Sn$_3$Ti$_7$O$_{20}$ [Cmmm, orthorhombic] by DFT (r2SCAN) → ε$_{elec}$ from r2SCAN 5.93
Ni$_2$Co [P6$_3$/mmc, hexagonal] by DFT (r2SCAN) → net magnetization 1.1 μ_B/atom
Pt$_2$TiLi [Fm$\bar{3}$m, cubic] by DFT-PBEsol → formation enthalpy -0.8 eV/atom
V$_3$In$_2$MgAgO$_{12}$ [C2/c, monoclinic] by DFT-PBEsol → bulk modulus K 78 GPa
K2HgO2 [I4/mmm] by r²SCAN+D4 → bulk modulus K 35 GPa
TiMgTeO$_6$ [P4$_2$nm, tetragonal] by DFT (r2SCAN) → formation enthalpy -2.3 eV/atom
SnMgN$_2$ [P$\bar{4}$m2, tetragonal] by hybrid DFT (HSE06) → calculated minimum vertical gap between the valence and conduction bands 2.02 eV, calculated band-gap energy (incl. SOC) 2.02 eV; vs measured: SnMgN2 (alloy, Fm-3m): band gap = 2.3 eV
WO2Cl2 [Cc], F on O's site by the study of a defect in HSE06 (with r²SCAN+rVV10's lattice and size correction) → HSE06 donor ionization energy 0.88 eV, depth of the deepest CTL from the closest band edge (HSE06 hybrid functional) 0.88 eV
Pt$_3$Ni$_2$Ta$_4$ [I4/mmm, tetragonal] by DFT (r2SCAN) → G 44 GPa, Young's modulus 124 GPa
(611) Pa$_4$Ge$_3$ surface [I$\bar{4}$3d, cubic] by DFT-PBEsol → γ$_{surf}$ 1.5 J/m²
Hf$_2$N$_2$Te [Immm, orthorhombic] by hybrid DFT (HSE06) → calculated minimum vertical gap between the valence and conduction bands 1.51 eV, calculated band-gap energy (incl. SOC) 1.14 eV
Ba2Pt2Al [C2/c] by DFT (r2SCAN) → cell volume per atom 26 Å³ per atom
Zr$_6$Hf$_6$Mg$_2$CaLi$_{18}$N$_{24}$ [C2/m, monoclinic] by hybrid DFT (HSE06) → calculated electronic band gap 2.5 eV
Al4(P2S6)3 [C2] by r²SCAN+rVV10 → calculated electronic band gap 2.5 eV
PtSrSb [P$\bar{6}$m2, hexagonal] by DFT (r2SCAN) → net magnetization 0.0 μ_B/atom
Ba$_7$I$_2$F$_{12}$ [P$\bar{3}$m1, trigonal] by DFT (r2SCAN) → formation enthalpy -3.8 eV/atom